Formula; Symmetry; System; observed; Theory; Remark; Result
trigonal InGa₅Bi₆; P3m1; -; -; r2SCAN; -; lowest optical phonon at the zone centre (negative if imaginary) 20.13 cm⁻¹
rhombohedral BaSrTe₂; R3̄m; +1.5% [112̄0] uniaxial strain; -; PBEsol+D3; without LO-TO splitting; highest zone-center phonon 139 cm⁻¹
CuAu-type AgInS₂; -; -; -; r2SCAN; without LO-TO splitting; highest zone-center phonon 292 cm⁻¹
monoclinic BiSb₃S₆; Cm; P = 1 GPa; -; LDA; -; volume 23.4 Å³ per atom
BeZnGe2As4; I-4; +0.5% uniaxial strain along [110]; -; WC; -; "energy relative to the unstrained cell 0.183 meV/atom; uniaxial stress, positive in tension 0.585 GPa"
monoclinic Ba₄Sr₂Te₅S; Cm; -; -; PBEsol; -; volume 38.0 Å³ per atom
Mg5Y; Cmmm; +1.2% shear strain between [001] and [100]; -; HSE06; -; theoretical band gap 0.00 eV
rhombohedral Ba₂AuP; R3m; -; -; optB88-vdW; -; "elastic constant C33 56.51 GPa; elastic constant C44 20.03 GPa; Poisson's ratio (Hill average) 0.311; longitudinal speed of sound in a polycrystal 3.029 km/s; transverse speed of sound in a polycrystal 1.585 km/s; elastic Debye temperature 160.4 K"
anti-ReO3 Cu₃N; -; (001) in-plane biaxial strain of +1.5%; unstrained Cu3N (Pm-3m): volume = 13.87 Å³/atom (diffraction); LAK; -; volume 14.8 Å³ per atom
trirutile ZnTa₂O₆; -; -1.5% [001] uniaxial strain; -; MACE-MPA-0 (machine-learned potential); -; "energy relative to the unstrained cell 2.414 meV/atom; uniaxial stress, positive in tension -4.358 GPa"
monoclinic SrCa₂PbTe₃Se; Pm; -; -; PET-MAD-S 1.6 (machine-learned potential); -; "transverse speed of sound in a polycrystal 2.132 km/s; elastic Debye temperature 219.9 K"
trigonal KCdTlCl₆; P312; -; -; PET-MAD-S 1.6 (machine-learned potential); -; lowest optical phonon at the zone centre (negative if imaginary) 48.00 cm⁻¹
HfSnO4; C2/c; -; -; r2SCAN; -; "lattice constant a 6.840 Å; lattice constant b 10.55 Å; lattice constant c 5.047 Å; density 8.825 g/cm³; mean distance to the nearest neighbour 2.025 Å; β of the conventional cell 131.7 °"
orthorhombic WV₂C₃; Amm2; -; -; LDA; -; magnetic moment 0.00 μB per atom
monoclinic Ba₂SrPbPt₂O₆; Cm; (010) in-plane biaxial strain of -0.8%; -; SevenNet-l3i5 (machine-learned potential); -; "energy relative to the unstrained cell 1.249 meV/atom; mean in-plane stress, positive in tension -1.438 GPa"
MgZnS2; P-4m2; +2% biaxial strain in the (001) plane, other dimensions held; -; DD-r2SCANH; -; theoretical band gap 4.27 eV